How well do first-principles methods describe HoBi2O4Cl (P4/mmm)?

Lattice constant a. Calculations give 3.84 Å with PBEsol. Experiment gives 3.849 Å (diffraction).

Lattice constant c. Calculations give 8.84 Å with PBEsol. Measurements give 8.885 Å (diffraction).

Volume. Calculations give 16.35 Å³/atom with r2SCAN+rVV10, 16.29 Å³/atom with PBEsol, 17.15 Å³/atom with PBE, 17.15 Å³/atom with SevenNet-0 (machine-learned potential), 16.6 Å³/atom with r2SCAN, 16.7 Å³/atom with HSE06, 17.51 Å³/atom with Hartree-Fock and 16.35 Å³/atom with SCAN+rVV10. In the lab it is 16.46 Å³/atom (diffraction).